DFT results

## CdCl2-type cobalt(II) chloride [#166]
HSE06 results
calculated VBM–CBM gap: 4.17 eV
measured: optical gap 3.35 eV (single crystal, charge-transfer absorption edge)

## K₂B₂S₃O₁₃ [#1]
r2SCAN results
calculated VBM–CBM gap: 6.72 eV

## CsRbI₂ [#123]
HSE06 results
calculated VBM–CBM gap: 4.75 eV

## SrMg₅Bi₄ [#164]
r2SCAN+rVV10 results
calculated VBM–CBM gap: 0.58 eV

## AgAsTeO₆ [#146]
HSE06 results
calculated VBM–CBM gap: 2.48 eV

## CsNaO [Cmcm], start: HSE06
GW (G₀W₀@HSE06) results
calculated VBM–CBM gap: 3.24 eV

## CsGeSi₄B [#40]
HSE06 results
calculated VBM–CBM gap: 0.00 eV

## Tl₂LuInSe₄ [#121]
HSE06 results
calculated VBM–CBM gap: 1.35 eV